Simulation summary

vdW-DF3-opt2 predicts that jacobsite (MnFe2O4) has a volume of 10.5 Å³/atom. In experiments on MnFe2O4 (Fd-3m), the volume is 10.96 Å³/atom (diffraction).
rev-vdW-DF2 gives alpha-MnAs a net magnetic moment of 1.36 μB/atom. In the lab, it shows a saturation moment per atom of 1.7 μB (NiAs type, 0 K).